Simulation summary

Task: estimate the PET-MAD-S 1.6 (machine-learned potential) result for ordered AlAs₀.₅Sb₀.₅ in Pmm2, orthorhombic.
Answer: volume per atom 26.1 Å³ per atom

Q: What does SevenNet-0 (machine-learned potential) give for In₅Ga₂Sb₅As₂ in R3m, rhombohedral (at 3 GPa)?
A: The volume per atom is 30.6 Å³ per atom.

Q: What does DFT (LDA) give for Sc₃HfSb₂C₂ in P3m1, trigonal?
A: The volume per atom is 16.8 Å³ per atom.

Task: estimate the PET-OMAD-S (machine-learned potential) result for MgMoN2 in P63/mmc (at 6 GPa).
Answer: volume per atom 9.4 Å³ per atom
As measured, MgMoN2 (P63/mmc) at ambient pressure has a volume of 9.68 Å³/atom (298 K, diffraction).

Q: What does TM give for Sr2CaNi3Si6 in C2/m?
A: The volume per atom is 18.1 Å³ per atom.

Q: What does DFT-r2SCAN give for ordered Sn₀.₁₂₅Si₀.₃₇₅Ge₀.₅ in Pm, monoclinic?
A: The volume per atom is 23.1 Å³ per atom.

Task: estimate the DFT-PBEsol result for isokite (CaMgPO₄F).
Answer: volume per atom 11.4 Å³ per atom

Q: What does DFT-r2SCAN give for CaTiAu₂Ge in I4̄m2, tetragonal?
A: The volume per atom is 20.1 Å³ per atom.

Q: What does BLYP+D3(BJ) give for Ag₂HgGeSe₄ in I4̄2m, tetragonal?
A: The volume per atom is 27.1 Å³ per atom.

Q: What does Stillinger-Weber (force field) give for Zn₅SSe₂Te₂ in R3m, rhombohedral?
A: The volume per atom is 24.6 Å³ per atom.

Task: estimate the PET-OMAD-S (machine-learned potential) result for La₂CuAuZn₄Ge₂ in Amm2, orthorhombic.
Answer: volume per atom 18.8 Å³ per atom

Q: What does vdW-DF2 give for Mg₂Ga in P6̄2m, hexagonal?
A: The volume per atom is 21.3 Å³ per atom.
As measured, Mg2Ga (P-62c) has a volume of 20.15 Å³/atom (diffraction).